First-principles data

DFT-PBE run on chromium diboride (CrB2) (P63/mmc, No. 194) finished: bulk modulus = 284 GPa; vs expt.: CrB2 (P6/mmm): bulk modulus 228 GPa
DFT-r2SCAN run on HfCoBC (P4/nmm, No. 129) finished: calculated density = 10.48 g/cm³, E_hull (compound itself excluded from the hull) = 58 meV per atom, crystal binding energy relative to isolated atoms = 6.85 eV per atom, D(EF) = 0.23 per eV per atom
DFT-HSE06 run on marcasite LiO2 (Pnnm) finished: computed Eg = 2.2 eV
r2SCAN+U run on KMnF6 (C2/m, No. 12) finished: calculated density = 3.13 g/cm³, E_hull (compound itself excluded from the hull) = 52 meV per atom